With SevenNet-0 (machine-learned potential), we obtain for rhombohedral ordered NaTa0.5Nb0.5S3 (No. 146) (remark: without LO-TO splitting) a top zone-centre optical mode of 459 cm^-1. With MACE-MPA-0 (machine-learned potential), we obtain for Zr3Ti3MoN7 (Cm) (remark: without LO-TO splitting) a top zone-centre optical mode of 516 cm^-1. Calculations on orthorhombic rubidium nickel telluride Rb2NiTe2 (No. 71) (+4.5% [100]/[010] shear strain) with LDA (remark: without LO-TO splitting) yield a top zone-centre optical mode of 259 cm^-1. Calculations on orthorhombic CdZnGeO4 (No. 51) with GGA-PBE (remark: without LO-TO splitting) yield a top zone-centre optical mode of 727 cm^-1. With MACE-MPA-0 (machine-learned potential), we obtain for monoclinic ordered HfTa1.5Nb0.5C3 (No. 8) (remark: without LO-TO splitting) a top zone-centre optical mode of 726 cm^-1. Calculations on monoclinic gallium lutetium oxide GaLuO3 (No. 8) with MACE-MPA-0+D3(BJ) (machine-learned potential) (remark: doubtful: the cells may differ in a second way, such as a distortion that only some of them made, so their differences needn't come from the stated change; without LO-TO splitting) yield a top zone-centre optical mode of 654 cm^-1. With WC, we obtain for rock-salt CdS (remark: without LO-TO splitting) a top zone-centre optical mode of 145 cm^-1. Experiment gives CdS (F-43m) a highest zone-centre phonon of 246 cm⁻¹ (film, 4.1 nm, 100 K, in situ resonant Raman). Calculations on cubic BaFCl (No. 216) (same cell size and shape as SrFCl) with LDA (remark: without LO-TO splitting) yield a top zone-centre optical mode of 288 cm^-1.